First-principles data

We ran LDA on NbSbBr (P3m1) and found that its volume is 22.7 Å³ per atom.
When ZnMg₅O₆ (C2/m) (+2.4% biaxial strain parallel to (001)) is calculated with PBE+D3, the electron effective mass m* is 0.31 m₀.
We ran PBEsol on Pb₂CGe (Cm) (-3% biaxial strain parallel to (100)) and found that its mean in-plane stress (negative in compression) is -2.813 GPa.
We ran PBEsol on wurtzite BN (+2.25% [11̄00]/[112̄0] shear strain) and found that its calculated lowest direct bandgap is 8.004 eV. Experiment gives BN (hexagonal (h-BN), P63/mmc) a smallest direct gap of 6.4 eV (film, 300 K, photocurrent spectroscopy).
When GaIn₂P₃ (I4̄m2) (-3% biaxial strain parallel to (001)) is calculated with PBEsol (remark: without LO-TO splitting), the highest phonon wavenumber at q = 0 (without LO–TO splitting) is 358 cm-1.
When Ge₅SiN₈ (R3̄m) (under uniaxial strain of -2.4% in the [11̄00] direction) is calculated with LDA, the calculated band-gap energy is 2.00 eV.
We ran PBEsol on Ga₄ZnCdO₈ (F4̄3m) and found that its E_form is -1.78 eV atom⁻¹.
When CsCl-type HgLa (Pm3̄m) (-1.5% biaxial strain parallel to (001)) is calculated with PBEsol, the volume is 28.1 Å³ per atom. When unstrained HgLa (Pm-3m) is measured, the volume is 28.25 Å³/atom (diffraction).
We ran rev-vdW-DF2 on PtZnO2 (P4/nmm) (-0.75% biaxial strain in the (001) plane) (remark: doubtful) and found that its hole effective mass (harmonic mean over directions) is 0.371 m₀.
We ran revPBE+U on MnS (R3̄m) (under uniaxial strain of +0.8% in the [0001] direction) and found that its magnetic moment per atom is 0.00 μB per atom.
We ran PET-OMat-S+D3(BJ) (machine-learned potential) on Sn₃Ge₃N₈ (Pm) and found that its E_form is 0.02 eV atom⁻¹.
We ran PBE+D3(BJ) on Sb₂Te₃ (Pnma) and found that its largest Te–ligand distance in the first coordination shell is 3.275 Å.
When GaAlPAs (R3m) (+1% biaxial strain in the (11-20) plane) is calculated with GW (G0W0 from PBE), the calculated band-gap energy is 1.76 eV.
We ran PBE on ZnMgO₂ (Pmn2₁) (+1% biaxial strain parallel to (001)) and found that its volume is 12.5 Å³ per atom.
When MoTiN₂ (P3̄m1) is calculated with PBE, the mean Fermi velocity ⟨vF⟩ is 3.582 10⁵ m/s.
We ran PBEsol on rutile MgF₂ (uniaxial strain ∥ [100]: -4.5%, transverse dimensions constant) (remark: without LO-TO splitting) and found that its highest phonon wavenumber at q = 0 (without LO–TO splitting) is 542 cm-1. Experimentally, unstrained MgF2 (P42/mnm) has a highest zone-centre phonon of 515 cm⁻¹ (polarized Raman scattering at room temperature).